Compound	Symmetry	Case	Method	Remark	Mean atomic volume [Å³ per atom]	measured
tetragonal perovskite CsAgF₃	-	+0.75% uniaxial strain parallel to [110]	PBE	-	18.9	unstrained CsAgF3 (I4/mcm): volume 17.94 Å³/atom (diffraction)
CsBiF₄	R-3m	-	PET-OMAD-S (machine-learned potential)	-	19.5	-
TaVMoO₈	Cm	+2% uniaxial strain parallel to [001]	PBEsol	-	13.4	-
ordered PtS₀.₇₅Se₀.₇₅Te₀.₅	Pm	+1.5% uniaxial strain parallel to [100]	PBE+D3(BJ)	-	20.2	-
TiSn₃S₄Te₄	R3m	-1.6% isotropic strain within the (0001) plane	PET-OMat-S (machine-learned potential)	-	28.4	-
Cu₆InBi	Pmm2	-	PBE	-	15.5	-
Fe₄CoPt₂Ni	Cm	-1.5% isotropic strain within the (001) plane	PBEsol	-	12.0	-
ScSnInC₂	P-4m2	-	PET-OMAD-S (machine-learned potential)	-	20.2	-
Ba₂CuTeO₆	I4/mmm	+1% isotropic strain within the (110) plane	MACE-MPA-0 (machine-learned potential)	doubtful: it relaxed to a cell whose proportions differ from the given one's by over 8%	14.7	unstrained Ba2CuTeO6 (I4/m): volume 13.50 Å³/atom (diffraction)
Ca₂Mg₄SbBi₃	P3m1	-	r2SCAN	-	29.7	-
InB₂As₂P	P3m1	-	PET-OMat-S (machine-learned potential)	-	17.6	-
Ba3PSb	Pmm2	-	PBEsol	-	46.2	-
Fe₃NiB₂	Cmcm	+2% isotropic strain within the (001) plane	PBEsol	-	8.8	-
HfNiSi₂	Pmn2₁	-	MACE-MPA-0 (machine-learned potential)	-	14.0	-
CsH	Pm-3m	-	PBE+D3(BJ)	-	27.2	CsH (Fm-3m): volume 32.40 Å³/atom (diffraction)
BiIr2NbS8	Pmn21	-2% biaxial strain in the (001) plane	r2SCAN+D3(BJ)	-	20.1	-
ScAl₃O₆	R3	-	PBEsol	-	9.2	-
ZrNbO₄	R-3m	-0.75% uniaxial strain parallel to [11-20]	PBE	-	10.9	-
Sc2InAl2N5	Immm	+3% uniaxial strain along [100]	PBEsol	-	10.7	-
Mo4Te3S5	Cm	-1% biaxial strain in the (100) plane	PBE+D3(BJ)	-	19.6	-
ordered In₀.₇₅Al₀.₂₅As	Cm	-	PET-MAD-S 1.6 (machine-learned potential)	-	26.9	-
SnHgSeTe	R3m	-	rev-vdW-DF2	-	27.6	-
ordered Mg₀.₇₅Hg₀.₂₅Se₀.₅Te₀.₅	Pmmm	-	r2SCAN	-	24.4	-
bismuth tantalate (BiTaO₄)	Cmc2₁	-	MACE-MPA-0+D3(BJ) (machine-learned potential)	-	13.9	BiTaO4 (Pnna): volume 13.72 Å³/atom (diffraction)
Mg₄TiSiO₈	P3m1	-	revPBE	-	11.7	-
yttrium niobate (YNbO₄)	Cmmm	-	PBEsol	-	13.0	YNbO4 (C2/c): volume 12.22 Å³/atom (diffraction)
Ta2NbN3	P-62m	-0.5% biaxial strain in the (0001) plane	PBE	-	10.8	-
cubic double perovskite ScPb₂SbO₆	-	-1.5% isotropic strain within the (111) plane	SevenNet-l3i5 (machine-learned potential)	doubtful: the cells may differ in a second way, such as a distortion that only some of them made, so their differences needn't come from the stated change	13.5	-
Ta₅MoC₆	C2/m	-	LDA	-	10.7	-
ordered EuS₀.₅Te₀.₅	P4/mmm	-	CHGNet 0.3.0 (machine-learned potential)	-	30.9	-
VSn₂S₆	P-3m1	+2% isotropic strain within the (0001) plane	PBE+D3(BJ)	-	21.0	-
MnFePt₆	P4/mmm	-	PBE	-	15.0	-